EuCu4As2 (R-3m): theory against experiment

Volume. Calculations give 16.2 Å³/atom with r²SCAN and 15.93 Å³/atom with r2SCAN+rVV10. Experiment gives 16.71 Å³/atom (diffraction).